First-principles data

According to r²SCAN, CuAuZnSnSe4 (I-4) has an average volume per atom of 24.5 Å3/atom.
At the MACE-MPA-0 (machine-learned potential) level, PdCu₄ intermetallic (I4/m) ([001] axis strained uniaxially by +0.75%) shows an energy difference ΔE with respect to the unstrained lattice of 0.159 meV per atom and a tension-positive uniaxial stress of 0.539 GPa.
At the CAM-B3LYP level, the silver scandium fluoride Ag₂ScF₅ (Immm) shows a calculated bandgap of 6.71 eV.
At the HSE06+D3 level, CdSe (P3221) (on the lattice of HgSe) shows a highest phonon frequency at q = 0 for the cell used in the calculation of 179.1 cm⁻¹.
According to PET-OMat-S (machine-learned potential), Ba₂Mg₂As₂O (P6₃/mmc) (remark: without LO-TO splitting) has a highest Γ-point phonon frequency of 536 cm⁻¹.
At the r²SCAN+SOC level, Zr₄GeC₂As (P6̄m2) shows an average volume per atom of 16.5 Å3/atom.
At the B3LYP level, Zn₃SSe₂ (I4̄m2) shows a calculated bandgap of 2.93 eV.
According to rVV10, BP (P-6m2) (-2% uniaxial strain along [1-100]) (remark: without LO-TO splitting) has a highest Γ-point phonon frequency of 990 cm⁻¹. When unstrained BP (zinc blende, F-43m) is measured, the highest zone-centre phonon is 794 cm⁻¹ (300 K, Raman scattering).
According to r²SCAN, double perovskite K₂LiAlH₆ (under an applied pressure of 4.5 GPa) has an a-axis length of 7.492 Å, a density ρ of 1.867 g/cm^3, an average nearest-neighbor distance ⟨dNN⟩ of 1.952 Å, a shortest K–neighbor distance in the first coordination shell of 2.652 Å, a maximum distance from K to its first-shell neighbors of 2.652 Å and a relative change in volume ΔV/V0 of -10.57 %. When K2LiAlH6 (R-3m) at ambient pressure is measured, the density is 1.571 g/cm³.
According to rev-vdW-DF2, Ca2Bi3 (C2/m) has a calculated bandgap of 0.00 eV.
At the WC level, ScRhGa₅ intermetallic (P4/mmm) shows an average volume per atom of 16.7 Å3/atom.
According to PBEsol, hexagonal ZnS ([112̄0] axis strained uniaxially by -1.6%) has an average volume per atom of 19.1 Å3/atom. Experimentally, unstrained ZnS (P63mc) has a volume of 19.81 Å³/atom (diffraction).